| Compound | Symmetry | Method | Remark | Result | experiment |
|---|---|---|---|---|---|
| Au2Ge2Bi | I4/mmm | r²SCAN | - | imaginary part of the interband dielectric function at 0.5 eV 96; imaginary part of the interband dielectric function at 0.75 eV 80; imaginary part of the interband dielectric function at 1 eV 70; imaginary part of the interband dielectric function at 1.25 eV 61; imaginary part of the interband dielectric function at 1.5 eV 38; imaginary part of the interband dielectric function at 2 eV 37 | - |
| Ti2FeRh2CuAl2 | P-4m2, No. 115 | r²SCAN | - | net magnetic moment μ 0.0 μB/atom | - |
| Ca2MgScSe4 | P2/m | r²SCAN | - | atomic volume 23 Å³ per atom | - |
| Sc-Pd-Ga compound ScPd5Ga | P4/mmm, No. 123 | r²SCAN | - | imaginary part of the interband dielectric function at 3 eV 16; imaginary part of the interband dielectric function at 5 eV 6.9 | - |
| Cs2CaH2F2 | I4/mmm, No. 139 | r²SCAN | - | occupation n_5p per Cs atom 6.0; centre of gravity of the occupied Cs 5p states with respect to the top of the valence band -7.90 eV; occupation n_1s per H atom 1.6; centre of gravity of the occupied H 1s states with respect to the top of the valence band -0.58 eV; occupation n_2p per F atom 5.8; centre of gravity of the occupied F 2p states with respect to the top of the valence band -4.18 eV | - |
| Cu2ZnF6 (copper zinc fluoride) | Pnnm, No. 58 | r²SCAN | - | elastic stiffness constant C11 58.0 GPa; elastic stiffness constant C12 35.7 GPa; elastic stiffness constant C13 54.2 GPa; elastic stiffness constant C22 93.1 GPa; elastic stiffness constant C23 47.5 GPa; elastic stiffness constant C33 174 GPa | - |
| Fe-Ni compound FeNi | Pnma, No. 62 | r²SCAN | - | net magnetic moment μ 1.8 μB/atom | Fe0.5Ni0.5 (alloy, Fm-3m): saturation moment per atom = 1.65 μB (magnetisation) |
| manganese tetrafluoroborate (Mn(BF4)2) | C2/m, No. 12 | r²SCAN+U+rVV10 | elastically unstable | elastic stiffness constant C46 -12.1 GPa | - |
| Ag3(PF6)Cl2 | C2/m, No. 12 | r²SCAN | - | bulk modulus 21 GPa | - |
| Pd-In-Al compound Pd3InAl2 | P4/mmm, No. 123 | r²SCAN | - | resistivity–mean free path product along the worst axis 18.3 ×10⁻¹⁶ Ω m² | - |
| botallackite (dicopper chloride trihydroxide) | - | r²SCAN+rVV10 | - | valence-band density-of-states effective mass 4.5 m₀; valence-band effective DOS at room temperature 2.4e+20 cm^-3; energy offset ΔE to the next same-spin valence band 0.03 eV | - |
| MgAu2F8 (magnesium gold fluoride) | C2/m, No. 12 | r²SCAN+rVV10 | - | Vzz(Mg) -1.01 ×10²¹ V/m²; quadrupole asymmetry parameter for magnesium 0.95; Mg NQCC (absolute value) 4.85 MHz; highest ν_NQR(Mg) 1.29 MHz | - |